Computed values

## cubic Ca3 Cr2 O12 Si3 (Ia-3d)
DFT (LDA) results
spin moment of Cr: 2.31 μB

## CaTi2O4-type magnesium chromite
PBE0 results
spin moment of Cr: 2.40 μB
experimental value: MgCr2O4 (phase not stated): ordered moment = 2.63 μB (for Cr, 4.2 K)

## L12 CrPt3 (Pm-3m)
revTPSS results
spin moment of Cr: 2.69 μB
spin moment of Pt: 0.03 μB
experimental value: ordered moment = 2.22 μB (for Cr, 300 K, ordered alloy), ordered moment = 0.27 μB (Cu3Au type, for Pt, ordered state)

## rock-salt chromium mononitride (Fm-3m)
revTPSS results
spin moment of Cr: 2.10 μB
experimental value: ordered moment = 2.4 μB (for Cr, in the orthorhombic phase below the Néel point, by neutron diffraction)

## cubic Cr2 Se4 Zn1 (Fd-3m), r²SCAN-relaxed geometry
r²SCAN with its own U and V results
spin moment of Cr: 3.27 μB
experimental value: ordered moment = 3 μB (for Cr, 4.2 K)

## tetragonal B3 Cr5 (I4/mcm)
PBE0 results
spin moment of Cr: 2.22 μB

## rhombohedral Cr1 O6 Sc3 (R-3)
HSEsol results
spin moment of Cr: 2.45 μB

## spinel mercury chromium selenide
optB86b-vdW results
spin moment of Cr: 2.85 μB
experimental value: ordered moment = 3 μB (for Cr, 2 K, saturation magnetization per Cr ion)